When Rh (Fm-3m) is calculated with r2SCAN meta-GGA, the cell volume per atom is 14 Å^3/atom. When it is measured, the volume is 13.75 Å³/atom (diffraction).